Computed values

RbKPtTe2 (Imm2) was studied in r²SCAN, where its a equals 4.004 Å, its b equals 8.078 Å and its c equals 10.55 Å.

Within PBEsol, the (010) surface of WRhPt (Imm2) (9.7 Å film) is found to have an E_vac − EF of 4.97 eV.

Within r²SCAN, a sheet of BiSbTe3 is found to have an a of 4.344 Å, a b of 7.544 Å and a vertical distance between the top and bottom atoms of 7.483 Å.

Experimentally, BaZr0.5Sn0.5O3 (alloy, Pm-3m) has a band gap of 4.2 eV (UV-vis diffuse reflectance at room temperature). Ba2ZrSnO6 (Fm-3m, cubic) was studied in PBEsol, where its computed band-gap energy equals 4.13 eV.

A (11-20) slab of La2CoAlO6 (R-3, rhombohedral) (5.4 Å thick) was studied in PBEsol+SOC, where its largest atomic spin magnetic moment equals 1.559 μ_B and its largest magnitude of the atomic orbital moment μL equals 0.132 μ_B.

Within PBE0, the Sn(Ge) defect in melilite-type Ba2MgGe2O7 (substitution level 1/4) is found to have a computed maximum bandgap in the neighbourhood of the Fermi energy of 5.748 eV and a computed gap between the highest occupied and lowest unoccupied levels of 5.748 eV.

A (100) slab of TiV5 (Cmmm, orthorhombic) (4.3 Å thick) was studied in TM (remark: doubtful: it includes the strain energy of another functional's geometry), where its specific surface energy equals 2.73 J m-2.

Cs2CdGeSO3 (P1, triclinic) was studied in MACE-MPA-0 (machine-learned potential), where its enthalpy of formation equals -1.45 eV per atom.

Within r²SCAN, Nb6Mn5Ru (Immm, orthorhombic) is found to have a compression modulus of 235 GPa.

Within PBEsol, Ti substituting for Hf in Hf2Ge (I4/mcm) (1 in 16) is found to have a substitution energy of 0.29 eV.

Within SevenNet-0 (machine-learned potential), Cs2CuMnI6 (I4/mmm, tetragonal) is found to have a maximum phonon frequency at Γ (simulation cell) of 241.2 cm-1.

Within r²SCAN, a (100) slab of cesium tetrabromogallate (CsGaBr4) (Pnma, orthorhombic) (12.2 Å thick) is found to have a specific surface energy of 0.09 J m-2.

Within r²SCAN, a (100) slab of Sr2Ag2NiO2Se2 (I4/mmm, tetragonal) (7.9 Å thick) is found to have an E_vac − EF of 3.46 eV.

Within PBEsol, Sr2MgGa3Sn4 (C222, orthorhombic) is found to have a DOS within ~0.4 eV of EF of 0.389 states/eV per atom.

Within PBEsol, In3Ga2P4Sb (R3m, rhombohedral) is found to have an elastic stiffness coefficient c44 of 25.85 GPa, a Poisson's ratio (Voigt–Reuss–Hill average) of 0.285, an empirically predicted hardness HV of 4.810 GPa, an aggregate compressional wave velocity VP of 4.668 km/s, an aggregate shear-wave velocity VS of 2.558 km/s and a θD from the mean sound velocity of 290.8 K.

Within HSE06, a neutral Ga vacancy (site 5 of 6) in Ga6P5Sb (P3m1) (48-atom cell) is found to have a computed maximum bandgap in the neighbourhood of the Fermi energy of 0.428 eV and a computed gap between the highest occupied and lowest unoccupied levels of 0.000 eV.

Within HSE06, a (101) slab of Ca2LaAu2 (P4/mbm, tetragonal) (7.6 Å thick) is found to have an E_vac − EF of 2.89 eV.

Sb substituting for Nb in NbIr (P4/mmm) (1 in 16) was studied in LDA (VWN), where its DOS within ~0.4 eV of EF equals 0.785 states/eV per atom.

BaIr2PdGa4 (R-3m) was studied in r²SCAN, where its a equals 4.269 Å and its c equals 28.89 Å.

The neutral Mg(In) defect in Mg2VIn3S8 (R-3m, rhombohedral) (supercell of 28 atoms) was studied in LDA, where its DOS within ~0.4 eV of EF equals 0.270 states/eV per atom, its DOS spin polarization near EF equals 97.53 %, its total spin moment per cell equals 3 μ_B and its largest atomic spin magnetic moment equals 1.780 μ_B.

V4AgGaC2 (P-6m2, hexagonal) was studied in r2SCAN+D3(BJ)-ATM, where its DOS within ~0.2 eV of EF equals 0.527 states/eV per atom.

The O(N) defect (next to 1 Ti and 5 Zr) in Zr3TiN4 (P-1, triclinic) (substitution level 1/16) was studied in HISS, where its DOS within ~0.4 eV of EF equals 0.298 states/eV per atom.

Within LDA, the (010) surface of NaC (Immm) (10.8 Å film) (remark: doubtful: it includes the strain energy of another functional's geometry) is found to have a specific surface energy of 0.62 J m-2.

Within r²SCAN, a (110) slab of RhPt2Pd8 (C2/m, monoclinic) (11.2 Å thick) is found to have a specific surface energy of 1.96 J m-2.

Within MACE-MPA-0 (machine-learned potential), ZrSnGeSiO8 (Pm, monoclinic) is found to have a polycrystalline shear modulus in the Voigt-Reuss-Hill approximation of 110.1 GPa, an isotropic Young's modulus in the Voigt–Reuss–Hill (VRH) scheme of 280.4 GPa, a maximum phonon frequency at Γ (simulation cell) of 796.1 cm-1, a Poisson's ratio (Voigt–Reuss–Hill average) of 0.274, an aggregate compressional wave velocity VP of 7.950 km/s and an aggregate shear-wave velocity VS of 4.438 km/s.

Within PET-OMat-S (machine-learned potential), Nb8Cu3NiAl12 (R-3m, rhombohedral) is found to have a θD from the mean sound velocity of 550.6 K.

TiFePt2 (I4/mmm) was studied in PBEsol (remark: without LO-TO splitting), where its maximum zone-center phonon frequency (no LO-TO splitting) equals 254 cm-1.

Within optB86b-vdW, the Sb(Te) defect in Cd3HgSe2Te2 (Amm2, orthorhombic) (substitution level 1/8) (remark: doubtful: it includes the strain energy of another functional's geometry) is found to have a substitution energy of 1.34 eV.

Within PBEsol, the Ni(Pt) defect (12-fold site) in CoPt2 (P-62m, hexagonal) (substitution level 1/18) is found to have an a of 7.256 Å, a c of 2.682 Å, a ⟨d⟩ from the doped site to its 12 NNs of 2.652 Å and a volumetric strain based on volume per atom of -1.209 %.

The neutral B(i) defect in Sc2Pd2Ag (P4/mbm, tetragonal) (supercell of 30 atoms) was studied in PBEsol, where its DOS within ~0.4 eV of EF equals 0.615 states/eV per atom.

A (11-20) slab of Sc4InC2S (P-6m2, hexagonal) (6.7 Å thick) was studied in HISS, where its E_vac − EF equals 3.15 eV.

Within r²SCAN, Sr2SbBr (R-3m, rhombohedral) is found to have an a of 4.804 Å and a c of 22.27 Å.